Calculated properties

According to r²SCAN, InAl3P3Bi [P3m1, No. 156] (P = 4.5 GPa) has a theoretical VBM–CBM gap of 0.00 eV.

According to rVV10, Al4Se4BrClI2 [P1, No. 1] has a theoretical VBM–CBM gap of 1.79 eV.

According to r²SCAN, barium stannate [R-3c, No. 167] (lattice fixed to that of PbSnO3) has a theoretical VBM–CBM gap of 2.14 eV. In the lab, unstrained BaSnO3 (cubic perovskite, Pm-3m) shows a band gap of 2.95 eV (single crystal, optical transmission).

At the HSE level, Ti8CN [Fm-3m, No. 225] shows a theoretical VBM–CBM gap of 0.00 eV.

According to r2SCAN+SOC, CaIrAl3 [I4mm] has a theoretical VBM–CBM gap of 0.00 eV.

According to revTPSS, Os3Al [Fm-3m] has a theoretical VBM–CBM gap of 0.00 eV.

At the GGA-PBEsol level, PbSrBa2Se4 [P2/m, No. 10] ((001) biaxial strain, ε = +0.75%) shows a theoretical VBM–CBM gap of 2.01 eV.

According to HSE, Ag2La4O [I4/mmm, No. 139] has a theoretical VBM–CBM gap of 0.00 eV.

At the HSE level, Fe4CoGa [P4/mmm] shows a theoretical VBM–CBM gap of 0.00 eV.

At the HSE level, AgPtCa6 [Amm2, No. 38] (+2.25% strain applied along the [010] axis) shows a theoretical VBM–CBM gap of 0.00 eV.

At the TPSS level, rubidium borohydride [F-43m, No. 216] (lattice fixed to that of CsBH4) shows a theoretical VBM–CBM gap of 6.30 eV.

According to PBEsol+SOC, Ga3CuSc2 [P3m1, No. 156] (lattice fixed to that of Sc2AuGa3) has a theoretical VBM–CBM gap of 0.00 eV.